ZnGaInO₄ (R3m, No. 160) was studied in SevenNet-0 (machine-learned potential), where its volume equals 12.2 Å3/atom. AlInZn₃S₆ (R3, No. 146) was studied in PBEsol, where its formation energy equals -0.80 eV atom⁻¹. PtCo₂SiO₄ (Fmm2, No. 42) was studied in PBEsol (remark: doubtful: it relaxed to a cell whose proportions differ from the given one's by over 8%), where its computed VBM–CBM gap equals 0.00 eV. KBa2BiO5 (Immm) was studied in PBEsol, where its lowest zone-centre optic mode frequency (negative when imaginary) equals -30.91 cm-1, its direction-averaged optical dielectric constant equals 4.337 and its static refractive index n(0) averaged over directions equals 2.083. Au₂Cs₃Cl₃IBr (I4̄m2, No. 119) was studied in B1WC, where its computed VBM–CBM gap equals 1.44 eV. Within WC, In2SnGeS4 (P2/m) (remark: doubtful: it includes the strain energy of another functional's geometry) is found to have a formation energy of -0.47 eV atom⁻¹. Within MS-PBEl, Sc3Ir2Ag3 (P-62m) is found to have a volume of 18.5 Å3/atom. Within r2SCAN, In₂Ba₂O₅ (P2₁/c, No. 14) is found to have a volume of 22.9 Å3/atom. Experiment gives In2Ba2O5 (Ima2) a volume of 16.97 Å³/atom (diffraction). LaLuNi4Ga2 (P-6m2) was studied in PET-OMat-S (machine-learned potential) (remark: without LO-TO splitting), where its highest phonon wavenumber at q = 0 (without LO–TO splitting) equals 241 cm-1. Within MACE-MPA-0 (machine-learned potential), CuPt-ordered In₂AsSb (under an applied pressure of 6 GPa) is found to have a volume of 29.6 Å3/atom. Ag4SiGeS6 (P1) (+2% uniaxial strain along [100]) was studied in r2SCAN, where its longest S bond length in the first coordination shell equals 2.627 Å and its average Poisson strain equals -0.666 %. La3Cu2Sn4 (C2/m) was studied in optB88-vdW, where its formation energy equals -0.58 eV atom⁻¹.